{"compound": "AuGaSe₂", "space_group": "P4̄m2, #115", "system": "on the lattice of AgGaSe2", "method": "GGA-PBEsol", "remark": "without LO-TO splitting", "ω_max(Γ) [cm⁻¹]": 248}
{"compound": "Hf₃S₂Se₂Te₂", "space_group": "P3m1, #156", "system": "-0.75% biaxial strain in the (0001) plane", "method": "rVV10", "remark": "without LO-TO splitting", "ω_max(Γ) [cm⁻¹]": 283}
{"compound": "Ag₃Pt₅", "space_group": "Amm2, #38", "method": "MACE-MPA-0 (machine-learned potential)", "remark": "without LO-TO splitting", "ω_max(Γ) [cm⁻¹]": 179}
{"compound": "Cd₃S₂Te₂Zn", "space_group": "R3m, #160", "method": "r²SCAN", "remark": "without LO-TO splitting", "ω_max(Γ) [cm⁻¹]": 307}
{"compound": "ZnSiO₃ (zinc metasilicate)", "space_group": "R3c, #161", "method": "r²SCAN", "remark": "without LO-TO splitting", "ω_max(Γ) [cm⁻¹]": 842}
{"compound": "antiperovskite OSnSr₃", "space_group": "Pm3̄m, #221", "system": "+1.2% biaxial strain in the (001) plane", "method": "GGA-PBEsol", "remark": "without LO-TO splitting", "ω_max(Γ) [cm⁻¹]": 258}
{"compound": "HfSb₂ (hafnium diantimonide)", "space_group": "P4/nmm, #129", "system": "+4.5% shear strain between [110] and [001]", "method": "PET-OMAD-S (machine-learned potential)", "remark": "without LO-TO splitting", "ω_max(Γ) [cm⁻¹]": 204}
{"compound": "Ag₃Au₂", "space_group": "Immm, #71", "method": "SevenNet-l3i5 (machine-learned potential)", "remark": "without LO-TO splitting", "ω_max(Γ) [cm⁻¹]": 141}
{"compound": "BeHgS₃Zn", "space_group": "Imm2, #44", "system": "-0.75% biaxial strain in the (100) plane", "method": "r2SCAN+D4", "remark": "without LO-TO splitting", "ω_max(Γ) [cm⁻¹]": 549}
{"compound": "Ti2HfMo2", "space_group": "R-3m", "method": "GGA-PBEsol", "remark": "without LO-TO splitting", "ω_max(Γ) [cm⁻¹]": 234}
{"compound": "wurtzite indium phosphide", "system": "-1.6% uniaxial strain along [11-20]", "measured": "unstrained InP (zinc blende, F-43m): highest zone-centre phonon 305 cm⁻¹ (single crystal, 300 K, Raman scattering)", "method": "GFN1-xTB (tight binding)", "remark": "without LO-TO splitting", "ω_max(Γ) [cm⁻¹]": 340}
{"compound": "CdCl₆KSb", "space_group": "P312, #149", "system": "-2% biaxial strain in the (0001) plane", "method": "SevenNet-0+D3(BJ) (machine-learned potential)", "remark": "without LO-TO splitting", "ω_max(Γ) [cm⁻¹]": 251}
{"compound": "Ba2MgIn3", "space_group": "Cm", "system": "at 2 GPa", "method": "r²SCAN", "remark": "without LO-TO splitting", "ω_max(Γ) [cm⁻¹]": 228}
{"compound": "AgTi", "space_group": "Pmma, #51", "system": "+1.2% biaxial strain in the (010) plane", "method": "HSE", "remark": "without LO-TO splitting", "ω_max(Γ) [cm⁻¹]": 207}
{"compound": "BrCsF₂", "space_group": "R3̄m, #166", "method": "GGA-PBEsol", "remark": "without LO-TO splitting", "ω_max(Γ) [cm⁻¹]": 454}
{"compound": "NiSe₄W", "space_group": "P2/c, #13", "method": "GGA-PBEsol", "remark": "without LO-TO splitting", "ω_max(Γ) [cm⁻¹]": 264}
{"compound": "KLiO", "space_group": "I4/mmm, #139", "method": "r²SCAN", "remark": "without LO-TO splitting", "ω_max(Γ) [cm⁻¹]": 787}
{"compound": "BaZnO₂ (barium zincate)", "space_group": "Cmcm, #63", "method": "GGA-PBEsol", "remark": "without LO-TO splitting", "ω_max(Γ) [cm⁻¹]": 632}
{"compound": "MoO₁₂Y₆", "space_group": "R3̄, #148", "method": "r²SCAN", "remark": "without LO-TO splitting", "ω_max(Γ) [cm⁻¹]": 761}
{"compound": "Cd6S2Te3Se", "space_group": "P1", "system": "on the lattice of Hg6S2Te3Se", "method": "r²SCAN", "remark": "without LO-TO splitting", "ω_max(Γ) [cm⁻¹]": 256}
{"compound": "CsYS2O8", "space_group": "P-3m1", "system": "on the lattice of CsScS2O8", "method": "GGA-PBEsol", "remark": "without LO-TO splitting", "ω_max(Γ) [cm⁻¹]": 1282}
{"compound": "Hf₂O₈TaY", "space_group": "I4̄m2, #119", "method": "MACE-MPA-0 (machine-learned potential)", "remark": "without LO-TO splitting", "ω_max(Γ) [cm⁻¹]": 878}
{"compound": "Cd₅Se₃Te₂", "space_group": "R3m, #160", "system": "+1.5% uniaxial strain along [0001], other dimensions held", "method": "r²SCAN", "remark": "without LO-TO splitting", "ω_max(Γ) [cm⁻¹]": 190}
{"compound": "Ru₃V₂", "space_group": "I4/mmm, #139", "method": "HISS", "remark": "without LO-TO splitting", "ω_max(Γ) [cm⁻¹]": 390}